DFT results

Mg1 Pb1 S2 in Pmmn
functional: GGA-PBEsol
hole effective mass m_h* harmonically averaged over directions: 0.390 m0

As1 Ga4 P2 Sb1 in P3m1
functional: r²SCAN
formation energy per atom: -0.36 eV/atom

Ag1 Fr3 K2 P1 Sb1 in R3m
functional: GGA-PBEsol
formation energy per atom: -0.28 eV/atom

C1 Co1 Y1 in P4_2/mmc
functional: r²SCAN
net spin moment: 0.38 μB/atom

Ga3 S1 Se2 in P3m1
functional: PET-OMAD-S+D3(BJ) (machine-learned potential)
atomic volume: 21.9 Å3/atom

Hf1 S2 Te4 Zr2 in Cm
functional: optB88-vdW
density of states within about 0.2 eV of the Fermi energy: 0.212 states/eV per atom

S2 Ta1 Te2 W1 in P3m1
functional: rev-vdW-DF2
remark: doubtful: the average over energy may be far from the value at the Fermi level itself, and can even change the other way
density of states within about 0.4 eV of the Fermi energy: 0.512 states/eV per atom

C2 Cr2 Mo1 W1 in Pm
functional: HSE03
calculated energy band gap: 0.00 eV

Mg4NiO5 in C2/m, spins parallel
functional: TASK
net spin moment: 0.20 μB/atom

AgAlGeS4 in P1
functional: PBE0
strong-absorption onset (α = 10 μm⁻¹): 3.639 eV
reflectivity at 589 nm: 17.70 %
n(589 nm): 2.452
optical extinction coefficient at a wavelength of 589 nm: 0.025
n(193 nm): 2.557
optical extinction coefficient at a wavelength of 193 nm: 1.142

Cu3 Pd5 in P4/mmm, shear strain of +2.25% between the [100] and [001] directions
functional: BLYP
density of states within about 0.2 eV of the Fermi energy: 0.975 states/eV per atom

Bi4 In4 S3 Se8 Te1 in Pm
functional: rev-vdW-DF2
mean distance between the In site and its first-shell neighbors: 2.792 angstrom

Se6 Ti2 W1 in P-6m2
functional: r²SCAN
density of states within about 0.2 eV of the Fermi energy: 0.257 states/eV per atom

Ag4 Sc5 Zn1 in P4/mmm, -4.5% axial strain along [110] at fixed cross-section
functional: r²SCAN
remark: doubtful
strain energy: 18.57 meV per atom

Pd2 Ru3 Sc6 in Immm
functional: HSE
θ_D^el: 331.4 K

Hg1 Pb3 S1 Se3 in Pm
functional: PET-OMAD-S (machine-learned potential)
formation energy per atom: -0.33 eV/atom

Ti3TaCo4Al4 in Pmm2
functional: DFT-LDA
calculated energy band gap: 0.00 eV

Ge5 S7 Sn2 in R-3m
functional: PET-OMAD-S (machine-learned potential)
remark: without LO-TO splitting
highest optical phonon frequency at Γ: 243 1/cm

HfV2WO10 in P4, at 5 GPa
functional: HSE
strong-absorption onset (α = 10 μm⁻¹): 4.607 eV
reflectivity at 589 nm: 14.63 %
n(589 nm): 2.239
optical extinction coefficient at a wavelength of 589 nm: 0.000
n(193 nm): 2.067
optical extinction coefficient at a wavelength of 193 nm: 1.352

Ag2 Ga1 In1 Pt4 in P4/mmm
functional: r²SCAN
atomic volume: 16.1 Å3/atom

In3GaAs2Sb2 in Pm
functional: MACE-MPA-0 (machine-learned potential)
atomic volume: 31.5 Å3/atom

HfZr3Ti3Al in P3m1
functional: r²SCAN
atomic volume: 20.0 Å3/atom

AgGaTe2 in I-42d, -0.5% uniaxial strain along [110]
functional: CHGNet 0.3.0 (machine-learned potential)
remark: doubtful: it relaxed to a cell whose proportions differ from the given one's by over 8%
atomic volume: 31.0 Å3/atom
expt.: unstrained AgGaTe2 (I-42d): volume = 29.51 Å³/atom (diffraction)

Ga6 Pt1 Sr1 in P4/mmm
functional: MS-PBEl
atomic volume: 19.6 Å3/atom

Hg1 Mg5 S4 Se2 in P3m1, under biaxial strain of -3% in the (11-20) plane
functional: GGA-PBEsol
hole effective mass m_h* harmonically averaged over directions: 0.462 m0
median photon energy of the optical transitions: 6.002 eV
strain energy: 8.357 meV per atom
mean in-plane normal stress in the tension-positive convention: -1.675 GPa

Cd2 Mn1 Zn4 in I4/mmm
functional: PBEsol+SOC
remark: not the ground state
calculated energy band gap: 0.00 eV

Co1 Fe1 Ge1 Ru1 in R3m
functional: N12
density of states within about 0.4 eV of the Fermi energy: 0.949 states/eV per atom
electron spin polarization in an energy window around E_F: -53.46 %
maximum spin magnetic moment on a single atom: 2.718 Bohr magnetons

SO3 (sulfur(VI) oxide) in Cmcm
functional: HSE06+D3
atomic volume: 19.3 Å3/atom
expt.: SO3 (Pna21): volume = 14.34 Å³/atom (diffraction)

Ca3 Mg1 in Cmcm
functional: r²SCAN
atomic volume: 38.3 Å3/atom

Cr5 Cu1 in P4/mmm
functional: r²SCAN+rVV10
density of states within about 0.2 eV of the Fermi energy: 0.920 states/eV per atom

Ge1 Si5 in P-3m1
functional: GLLB-SC
hole effective mass m_h* harmonically averaged over directions: 0.207 m0

Cr3 Mo1 Nb2 in R-3m
functional: SevenNet-0 (machine-learned potential)
formation energy per atom: -0.13 eV/atom